With the learned potential PET-MAD, at its own relaxed structure and not DFT's, we obtain for CaSb2Te4 (space group Pm) a mean atomic volume of the MLFF-optimized structure of 34.71 Å³/atom, a MLFF-predicted E_form after MLFF relaxation of -0.560 eV atom⁻¹ and a ΔE_MLIP vs. competing phases (all phases MLIP-relaxed) of 106 meV atom⁻¹.

With the learned potential PET-MAD, at its own relaxed structure and not DFT's, we obtain for PdBi2O4 (space group P21/c) a mean atomic volume of the MLFF-optimized structure of 15.30 Å³/atom, a MLFF-predicted E_form after MLFF relaxation of -1.088 eV atom⁻¹ and a ΔE_MLIP vs. competing phases (all phases MLIP-relaxed) of 5 meV atom⁻¹. Experiment gives PdBi2O4 (I4cm) a volume of 15.69 Å³/atom (diffraction).